At the MACE-MPA-0 (machine-learned potential) level, Y4MgSe7 in Cm (+3% uniaxial strain along [010]) shows an energy relative to the unstrained structure of 6.559 meV per atom and an axial stress under uniaxial loading (tensile positive) of 2.711 GPa.
At the r²SCAN level, half-Heusler BiRhHf shows a computed bandgap energy of 0.49 eV.
At the SevenNet-l3i5 (machine-learned potential) level, CrTe2 in Pa-3 shows a mean atomic volume of 25.0 Å³ per atom.
According to r²SCAN, Lu4Ir2AgAuC2 in I4/mmm has a mean atomic volume of 18.0 Å³ per atom.
At the GGA-PBEsol level, CSi9 in I-4 shows a mean atomic volume of 17.6 Å³ per atom.
According to MACE-MPA-0 (machine-learned potential), Ag3As in Pmmn has a B0 of 76 GPa.
At the PET-MAD-S 1.6 (machine-learned potential) level, GaAl2BN4 in I-4 (-3% biaxial strain in the (001) plane, other dimensions held) shows an energy relative to the unstrained structure of 29.05 meV per atom and an average in-plane normal stress (+ tensile, − compressive) of -17.79 GPa.
According to HSE, In2CdTe4 in I4/m has a density ρ of 5.514 g/cm³, an average nearest-neighbor distance of 2.842 Å, a lattice constant a of 8.377 Å, a c lattice constant of 7.316 Å and an average nearest-neighbor distance at the 4-coordinate Cd site of 2.959 Å. Experiment gives In2CdTe4 (defect chalcopyrite, I-4) a density of 5.9 g/cm³.
According to r²SCAN, KPbF3 in Pmmn has a mean atomic volume of 20.4 Å³ per atom.
At the DFT-LDA level, Cu4CaP2 in R-3m (+1% biaxial strain in the (0001) plane) shows a computed bandgap energy of 0.00 eV.
At the GGA-PBEsol level, In3Ir2Zr3 in P-62m shows a mean atomic volume of 19.7 Å³ per atom.
At the r²SCAN level, wurtzite GaAs in P63mc (+4.5% shear strain between [0001] and [11-20]) (remark: without LO-TO splitting) shows a highest-frequency Γ mode without LO–TO splitting of 267 cm-1. Experimentally, GaAs (P63mc) has a highest zone-centre phonon of 267 cm⁻¹ (nanostructure, Raman scattering at room temperature).